| formula | symmetry | system | theory | remark | result | experimental value |
|---|---|---|---|---|---|---|
| ScOF | Pmmn | - | r²SCAN+D3(BJ) | - | density 3.859 g/cm^3; average nearest-neighbor distance 2.078 Å; cell length a 3.360 Å; b-axis lattice constant 3.847 Å; lattice parameter c 5.323 Å; average F-site bond length (2 nearest neighbors) 2.119 Å | - |
| W2IrPtNi2 | P4mm | - | r2SCAN | - | density 17.64 g/cm^3; average nearest-neighbor distance 2.632 Å; cell length a 2.715 Å; lattice parameter c 11.14 Å; average Ir-site bond length (12 nearest neighbors) 2.742 Å | - |
| Zr4NbCN4 | R3m | - | r2SCAN | - | density 7.288 g/cm^3; average nearest-neighbor distance 2.274 Å; cell length a 3.240 Å; lattice parameter c 39.53 Å; average Zr-site bond length (6 nearest neighbors) 2.300 Å | - |
| HfTi5Ge4 | P4/m | - | r2SCAN | - | density 7.147 g/cm^3; average nearest-neighbor distance 2.607 Å; cell length a 6.884 Å; lattice parameter c 3.473 Å; average Ge-site bond length (9 nearest neighbors) 2.668 Å | - |
| Ge5S3Te2 | Immm | - | r2SCAN | - | density 5.278 g/cm^3; average nearest-neighbor distance 2.744 Å; cell length a 3.977 Å; b-axis lattice constant 5.694 Å; lattice parameter c 19.86 Å; average Ge-site bond length (6 nearest neighbors) 2.825 Å | - |
| V5Ru3 | P4/mmm | - | r2SCAN | - | density 8.752 g/cm^3; average nearest-neighbor distance 2.571 Å; cell length a 2.964 Å; lattice parameter c 12.05 Å; mean first-shell distance ⟨R⟩ for the V site 2.727 Å | - |
| B2 CoFe | Pm-3m | - | PBEsol | - | density 8.581 g/cm^3; average nearest-neighbor distance 2.434 Å; cell length a 2.811 Å; average Fe-site bond length (8 nearest neighbors) 2.434 Å | density = 8.2 g/cm³ (wairauite), a = 2.86 Å (wairauite) |
| NbPt4SSe9 | P3m1 | - | r²SCAN+rVV10 | - | density 8.247 g/cm^3; average nearest-neighbor distance 2.517 Å; cell length a 3.673 Å; lattice parameter c 27.85 Å; average Nb-site bond length (6 nearest neighbors) 2.589 Å | - |
| Sc6C2N | C2/m | - | r2SCAN | - | density 3.318 g/cm^3; average nearest-neighbor distance 2.257 Å; cell length a 14.45 Å; b-axis lattice constant 3.304 Å; lattice parameter c 6.648 Å; lattice parameter β (conventional cell) 103.9 deg | - |
| Ba4PtAu | C2/m | - | r2SCAN | - | density 5.406 g/cm^3; average nearest-neighbor distance 3.152 Å; cell length a 17.25 Å; b-axis lattice constant 4.651 Å; lattice parameter c 8.123 Å; lattice parameter β (conventional cell) 117.4 deg | - |
| PbGeO4 | Cmmm | - | PBEsol | - | density 8.116 g/cm^3; average nearest-neighbor distance 1.948 Å; cell length a 6.623 Å; b-axis lattice constant 6.752 Å; lattice parameter c 3.146 Å; average Pb-site bond length (6 nearest neighbors) 2.151 Å | - |
| NbRu5CuAl5 | I-4m2 | - | r2SCAN | - | density 8.074 g/cm^3; average nearest-neighbor distance 2.577 Å; cell length a 4.268 Å; lattice parameter c 17.99 Å; average Cu-site bond length (14 nearest neighbors) 2.773 Å | - |
| LaAgZn2Si | Imm2 | - | r2SCAN | - | density 6.888 g/cm^3; average nearest-neighbor distance 2.651 Å; cell length a 4.230 Å; b-axis lattice constant 4.323 Å; lattice parameter c 10.70 Å; average Ag-site bond length (4 nearest neighbors) 2.590 Å | - |
| Ge3Sc2Se2Te4 | R3m | - | r²SCAN+rVV10 | - | density 5.487 g/cm^3; average nearest-neighbor distance 2.758 Å; cell length a 3.990 Å; lattice parameter c 64.28 Å; average Sc-site bond length (6 nearest neighbors) 2.909 Å | - |
| RhAgCu2 | Pmm2 | - | r2SCAN | - | density 10.33 g/cm^3; average nearest-neighbor distance 2.588 Å; cell length a 2.681 Å; b-axis lattice constant 8.732 Å; lattice parameter c 4.640 Å; average Rh-site bond length (12 nearest neighbors) 2.706 Å | - |
| HfZrVSe6 | P312 | - | r²SCAN+rVV10 | - | density 6.151 g/cm^3; average nearest-neighbor distance 2.586 Å; cell length a 6.361 Å; lattice parameter c 6.122 Å; average V-site bond length (6 nearest neighbors) 2.565 Å | - |
| MnCo2Pt4Ni | P2/m | - | PBEsol | - | density 15.97 g/cm^3; average nearest-neighbor distance 2.627 Å; cell length a 4.537 Å; b-axis lattice constant 2.685 Å; lattice parameter c 8.817 Å; lattice parameter β (conventional cell) 101.7 deg | - |
| MoTiTe4 | P2/m | - | r²SCAN+rVV10 | doubtful: a missing or small moment may come from starting with too little spin, or none | density 6.856 g/cm^3; average nearest-neighbor distance 2.748 Å; cell length a 6.329 Å; b-axis lattice constant 3.658 Å; lattice parameter c 6.845 Å; lattice parameter β (conventional cell) 90.30 deg | - |
| Sn3S5Te | P31m | - | r²SCAN+D3(BJ) | - | density 4.777 g/cm^3; average nearest-neighbor distance 2.594 Å; cell length a 6.467 Å; lattice parameter c 6.180 Å; average Sn-site bond length (6 nearest neighbors) 2.634 Å | - |
| TaCoS5 | Cmcm | - | r²SCAN+rVV10 | - | density 5.278 g/cm^3; average nearest-neighbor distance 2.296 Å; cell length a 3.249 Å; b-axis lattice constant 11.72 Å; lattice parameter c 13.22 Å; mean first-shell distance ⟨R⟩ for the S site 2.292 Å | - |
| NbPt5Zn2 | I4/mmm | - | r2SCAN | - | density 16.61 g/cm^3; average nearest-neighbor distance 2.699 Å; cell length a 3.966 Å; lattice parameter c 15.24 Å; average Zn-site bond length (12 nearest neighbors) 2.743 Å | - |
| ZrCo2Ge3 | I4/mmm | - | r2SCAN | - | density 7.802 g/cm^3; average nearest-neighbor distance 2.377 Å; cell length a 3.916 Å; lattice parameter c 23.71 Å; mean first-shell distance ⟨R⟩ for the Co site 2.297 Å | - |
| ScBi2AlGaN5 | Cm | - | r2SCAN | - | density 7.054 g/cm^3; average nearest-neighbor distance 2.024 Å; cell length a 11.78 Å; b-axis lattice constant 3.339 Å; lattice parameter c 8.701 Å; lattice parameter β (conventional cell) 119.9 deg | - |
| Fe6IrAl | R-3m | - | r2SCAN | - | density 9.226 g/cm^3; average nearest-neighbor distance 2.510 Å; cell length a 4.123 Å; lattice parameter c 20.33 Å; average Al-site bond length (8 nearest neighbors) 2.534 Å | - |
| K2FeO4 | Cmcm | - | PBEsol | - | density 2.679 g/cm^3; average nearest-neighbor distance 1.954 Å; cell length a 6.043 Å; b-axis lattice constant 10.07 Å; lattice parameter c 8.070 Å; mean first-shell distance ⟨R⟩ for the K site 2.709 Å | K2FeO4 (Pnma): density = 2.829 g/cm³ |
| monoclinic NaSbS2 | C2/c | started as P-1 | r2SCAN | - | density 3.597 g/cm^3; average nearest-neighbor distance 2.571 Å; cell length a 8.252 Å; b-axis lattice constant 8.280 Å; lattice parameter c 6.855 Å; lattice parameter β (conventional cell) 124.6 deg | a = 8.232, b = 8.252, c = 6.836 Å (on the paper's own axes); NaSbS2 (β, NaCl type, high-temperature modification, Fm-3m): density = 3.54 g/cm³ (directly measured, not X-ray density) |
| Rh10TiGe5 | Pm | - | r2SCAN | - | density 10.64 g/cm^3; average nearest-neighbor distance 2.459 Å; cell length a 5.431 Å; b-axis lattice constant 3.995 Å; lattice parameter c 10.38 Å; lattice parameter β (conventional cell) 92.92 deg | - |
| PbHgS2 | P4/mmm | - | r2SCAN | - | density 7.918 g/cm^3; average nearest-neighbor distance 2.768 Å; cell length a 3.938 Å; lattice parameter c 12.77 Å; average S-site bond length (10 nearest neighbors) 3.241 Å | - |
| NiAg2Al3 | P3m1 | - | r2SCAN | - | density 6.472 g/cm^3; average nearest-neighbor distance 2.643 Å; cell length a 2.853 Å; lattice parameter c 12.93 Å; mean first-shell distance ⟨R⟩ for the Al site 2.776 Å | - |
| GdAg2In | Pm-3m | - | PBEsol | - | density 9.507 g/cm^3; average nearest-neighbor distance 2.947 Å; cell length a 6.985 Å | - |
| NbCu8 | I4/mmm | - | r2SCAN | - | density 8.974 g/cm^3; average nearest-neighbor distance 2.538 Å; cell length a 7.875 Å; lattice parameter c 3.588 Å; average Cu-site bond length (12 nearest neighbors) 2.592 Å | - |
| Nb2V2Pt | Pm | Pm atomic arrangement with 55% mixed pairs | r2SCAN | - | density 10.30 g/cm^3; average nearest-neighbor distance 2.627 Å; cell length a 5.193 Å; b-axis lattice constant 4.473 Å; lattice parameter c 6.845 Å; lattice parameter β (conventional cell) 101.7 deg | - |